DFT results

CdBr2, sheet by DFT (LDA) → ionization potential (IP) 7.21 eV
ordered Sn0.5Ge0.25Si0.25 (space group Cm), -0.8% uniaxial strain along [100] by DFT-PBE → N(E) within ~0.4 eV of E_F 0.070 states/eV per atom, strain energy per atom 0.565 meV atom⁻¹, uniaxial stress (+ tensile, − compressive) -0.695 GPa
hexagonal InN, -0.5% biaxial strain in the (11-20) plane by DFT-PBEsol → strain energy per atom 0.578 meV atom⁻¹, mean biaxial stress (tension positive) -1.062 GPa
SnMoO5 (space group Pm) by DFT-PBEsol (remark: doubtful) → hole effective mass (harmonic mean over directions) 2.054 mₑ
GaB2N2Sb (space group Cm) by optB86b-vdW → calculated E_gap 0.00 eV
Ag3AuCl4 (space group P-43m) by GFN1-xTB (tight binding) → electron effective mass 0.79 mₑ
Be2MgZn2O5 (space group Cm), -1.5% biaxial strain in the (001) plane by CHGNet 0.3.0 (machine-learned potential) → cell volume per atom 9.8 Å^3/atom
MgBi (space group P-6m2), +2% biaxial strain in the (0001) plane, other dimensions held by DFT (LDA) → N(E) within ~0.2 eV of E_F 0.518 states/eV per atom, average v_F 9.970 10⁵ m/s, strain energy per atom 5.860 meV atom⁻¹, mean biaxial stress (tension positive) 1.483 GPa
PbZnTe2 (space group P-4m2) by DFT-HSE06 → calculated smallest valence-to-conduction band gap at the same k-point 1.781 eV
ordered Si0.1Ge0.9 (space group Imm2), -1.5% biaxial strain in the (100) plane by SevenNet-l3i5 (machine-learned potential) → strain energy per atom 3.784 meV atom⁻¹, mean biaxial stress (tension positive) -1.741 GPa
CrSe2 (space group P63/mmc), +2% biaxial strain in the (0001) plane, other dimensions held by rev-vdW-DF2 (remark: without LO-TO splitting) → ω_max(Γ) 385 1/cm
ordered WS0.75Se1.25 (space group P3m1), P3m1 order with 15% unlike pairs by HSEsol (remark: doubtful: it includes the strain energy of another functional's geometry) → configurational energy relative to the ordered P3m1 structure containing 30% unlike pairs 1.564 meV atom⁻¹
Ag (space group Fm-3m) by DFT-PBE → C44 41.56 GPa, Poisson's ratio from the Hill-averaged bulk and shear moduli 0.362, v_L (polycrystal) 3.562 km s⁻¹, aggregate shear-wave velocity V_S 1.655 km s⁻¹, Θ_D (elastic) 212.4 K; vs experiment: C44 44.3 GPa (single crystal, 293 K, ultrasonic), Poisson's ratio 0.367 (293 K, isotropic aggregate), longitudinal speed of sound 3600 m/s (typical value), transverse speed of sound 1.61 km/s (polycrystal, 295 K), Debye temperature 215 K (representative value)
CaZn2P2 (space group P-3m1), +2% biaxial strain in the (0001) plane by DFT-PBEsol → calculated smallest valence-to-conduction band gap at the same k-point 0.676 eV
Sc2In3AlN6 (space group Pmm2), at 4 GPa by AM05 → hole effective mass (harmonic mean over directions) 0.473 mₑ
SiGe (space group Imm2) by DFT-PBE → unit-cell parameter a 3.962 Å, b-axis lattice constant 3.966 Å, c 27.93 Å, crystallographic density D_x 3.811 g/cm^3, mean nearest-neighbour distance 2.408 Å
LiSbOS (space group R3m) by vdW-DF-C09 → cell volume per atom 16.1 Å^3/atom
CrMo2N3 (space group P-3m1) by MACE-MPA-0 (machine-learned potential) → enthalpy of formation -0.42 eV/atom
Ga4PAs2Sb (space group Pm), -1% biaxial strain in the (100) plane by GFN1-xTB (tight binding) → strain energy per atom 1.910 meV atom⁻¹, mean biaxial stress (tension positive) -1.259 GPa
CrSi2-type HfSn2, +2.4% biaxial strain in the (0001) plane, other dimensions held by DFT-r2SCAN → mean nearest-neighbour distance 3.016 Å, shortest Sn–neighbor distance in the first coordination shell 3.016 Å, d_max from Sn to its first coordination shell 3.282 Å
BAlP2 (space group P-4m2) by DFT-PBEsol → B_0 116 GPa
BaZnOS (space group Cmcm) by DFT-r2SCAN → unit-cell parameter a 3.954 Å, b-axis lattice constant 12.90 Å, c 6.124 Å, crystallographic density D_x 5.331 g/cm^3, mean nearest-neighbour distance 2.285 Å; vs experiment: a = 3.962, b = 12.854, c = 6.117 Å (240 K, diffraction, on the paper's own axes)
SrCaNb2O6 (space group P4/mmm) by WC → N(E) within ~0.2 eV of E_F 0.234 states/eV per atom
GaB5N4Sb2 (space group Amm2) by DFT (LDA) → N(E) within ~0.4 eV of E_F 0.317 states/eV per atom
WMoSeTe3 (space group P3m1), +2.25% shear strain between [11-20] and [1-100] by rev-vdW-DF2 → calculated E_gap 0.62 eV
PtNiSi (space group F-43m), at 15 GPa by DFT-r2SCAN → calculated E_gap 0.00 eV; vs experiment: PtNiSi (P-62m) at ambient pressure: band gap 0 eV (metallic, no gap)
Ba2TiSnO6 (space group P4/mmm), +2% uniaxial strain along [001] by DFT-r2SCAN → strain energy per atom 3.649 meV atom⁻¹, uniaxial stress (+ tensile, − compressive) 4.487 GPa
Ag2O (space group P-3m1), on the lattice of Ag2F by DFT-PBE → mean nearest-neighbour distance 2.394 Å, mean bond length between the O site and its 6 nearest neighbours 2.394 Å
ThGa12 (space group Fm-3m) by DFT-r2SCAN → cell volume per atom 22.0 Å^3/atom
ordered In0.5Ga0.5Se, sheet, -0.8% uniaxial strain in its plane, at right angles to a shortest lattice vector by DFT-PBE (remark: doubtful) → CBM depth below vacuum 4.37 eV
Cs2AgYCl6 (space group Fm-3m), -2% biaxial strain in the (001) plane by DFT-PBEsol → crystallographic density D_x 3.880 g/cm^3, mean nearest-neighbour distance 2.806 Å, shortest Cl–neighbor distance in the first coordination shell 2.583 Å, d_max from Cl to its first coordination shell 2.779 Å, strain perpendicular to the (001) plane 2.032 %
ordered Ta0.5Nb0.5N (space group P3m1) by PET-OMat-S (machine-learned potential) → enthalpy of formation -0.74 eV/atom